Calculated properties

TiO(SO4)·H2O (P212121, orthorhombic); r2SCAN+rVV10; E_f: -1.92 eV per atom
Mn3Nb6O11 (P-3m1); r2SCAN+U; E_f: -2.46 eV per atom
AgGaTeS (Cc); r2SCAN+rVV10; E_f: -0.43 eV per atom
α-bismuth telluride; r2SCAN+rVV10; E_f: -0.27 eV per atom; vs experimental value: formation enthalpy -79.21 kJ/mol (powder, 298 K, EMF of concentration cells)
TaAg2 (P6/mmm); DFT-r2SCAN; E_f: 0.36 eV per atom
SrMg2P2 (P-3m1); DFT-r2SCAN; E_f: -1.16 eV per atom
Hg4SeS3 (Pmn21); r2SCAN+rVV10; E_f: -0.20 eV per atom
LaMn4Si2 (P42/mnm), no spin; DFT-r2SCAN; E_f: 0.06 eV per atom
C54 titanium disilicide (Fddd, orthorhombic); revTPSS; E_f: -0.71 eV per atom; vs experimental value: formation enthalpy -170.9 kJ/mol, or -0.5904 eV/atom (powder, high-temperature calorimetry)
zinc-blende cadmium sulfide (F-43m, cubic); r2SCAN+rVV10; E_f: -0.78 eV per atom; vs experimental value: formation enthalpy -148 kJ/mol, or -0.765 eV per atom (give or take 0.022, at 298 K, by oxide melt solution calorimetry)
V3W3Si2 (Pmm2, orthorhombic); r2SCAN+rVV10; E_f: -0.38 eV per atom
Ti2TaSn (Cmcm, orthorhombic); DFT-r2SCAN; E_f: -0.30 eV per atom